Benchmark for CaV2O4 (Pnma)

### Band gap
| source | value | notes |
|---|---|---|
| optB88-vdW | 0.00 eV | calculated |
| r²SCAN | 0.58 eV | calculated |
| r2SCAN+rVV10 | 0.56 eV | calculated |
| GGA-PBEsol | 0.00 eV | calculated |
| expt. | 0.07 eV | optical gap, calcium ferrite type, polycrystal, onset of interband conductivity, optical conductivity |

### Volume
| source | value | notes |
|---|---|---|
| GGA-PBEsol | 10.24 Å³/atom | calculated |
| r2SCAN+rVV10 | 10.41 Å³/atom | calculated |
| PBE+U | 11.11 Å³/atom | calculated |
| r²SCAN | 10.5 Å³/atom | calculated |
| expt. | 10.54 Å³/atom | diffraction |